Experimentally, Mg2Pb (cubic, Fm-3m) at ambient pressure has a melting point of 550 °C. When antifluorite magnesium plumbide (at 2 GPa) is calculated with DFT-r2SCAN, the melting point is 822.4 K.
In experiments on CsBr (simple cubic, Pm-3m) at ambient pressure, the melting point is 636 °C. We ran DFT-r2SCAN on CsCl-type cesium bromide (at 1.5 GPa) and found that its melting point is 1361 K.
In experiments on Mg2Sn (Fm-3m) at ambient pressure, the melting point is 1051 K. We ran DFT-r2SCAN on cubic magnesium stannide (at 1.5 GPa) and found that its melting point is 1109 K.
Experiment gives SnTe (Fm-3m) a melting point of 1080 K (halite, maximum melting point). When cubic tin telluride is calculated with DFT-PBEsol, the melting point is 961.3 K.
Experiment gives InI (Cmcm) a melting point of 638 K. When indium(I) iodide (Cmcm, no. 63) is calculated with DFT-r2SCAN, the melting point is 472.5 K.
Measurements on ZnSe (F-43m) find a melting point of 1790 K (cubic, single crystal). When zinc-blende ZnSe is calculated with DFT-r2SCAN, the melting point is 1602 K.
Experiment gives CdAs2 (I4122) a melting point of 894 K. When cadmium diarsenide (I4₁22, no. 98) is calculated with DFT-r2SCAN, the melting point is 862.8 K.
In the lab, PbS (Fm-3m) shows a melting point of 1135 °C. We ran DFT-PBEsol on galena (lead sulfide) and found that its melting point is 1327 K.
Experimentally, RuGe (P213) at ambient pressure has a melting point of 1783 K (differential thermal analysis). When B20 RuGe (P2₁3, no. 198) (at 2 GPa) is calculated with DFT-r2SCAN, the melting point is 1664 K.
Experimentally, PbFCl (P4/nmm) at ambient pressure has a melting point of 874 K. When matlockite (PbFCl) (at 2 GPa) is calculated with DFT-PBEsol, the melting point is 978.7 K.
Measurements on AgGaS2 (I-42d) find a melting point of 998 °C (chalcopyrite). When chalcopyrite silver gallium sulfide (I4̄2d, no. 122) is calculated with DFT-r2SCAN, the melting point is 1297 K.
In experiments on CdS (P63mc), the melting point is 1748 K (handbook value). We ran DFT-r2SCAN on wurtzite CdS (P63mc) and found that its melting point is 1549 K.
Measurements on LiBr (Fm-3m) find a melting point of 823 K. We ran DFT-r2SCAN on rock-salt LiBr (Fm-3m) and found that its melting point is 700.2 K.
Experiment gives IrAl (Pm-3m) a melting point of 2393 K (phase-diagram study by thermal analysis). When B2 IrAl (Pm-3m) is calculated with DFT-r2SCAN, the melting point is 2618 K.
Experiment gives Pd2Ca (Fd-3m) a melting point of 1573 K. When C15 Pd₂Ca (Fd3̄m, no. 227) is calculated with DFT-r2SCAN, the melting point is 1509 K, the Poisson's ratio (Hill average) is 0.330, the longitudinal speed of sound in a polycrystal is 4.619 km/s, the transverse speed of sound in a polycrystal is 2.328 km/s and the elastic Debye temperature is 291.9 K.
Experimentally, NaCl (Fm-3m) at ambient pressure has a melting point of 801 °C (approximate). When halite (sodium chloride) (at 4 GPa) is calculated with DFT-r2SCAN, the melting point is 1596 K.
In the lab, SrFCl (P4/nmm) shows a melting point of 1235 K (PbFCl type). When matlockite-type SrFCl (P4/nmm, no. 129) is calculated with DFT-r2SCAN, the melting point is 1128 K.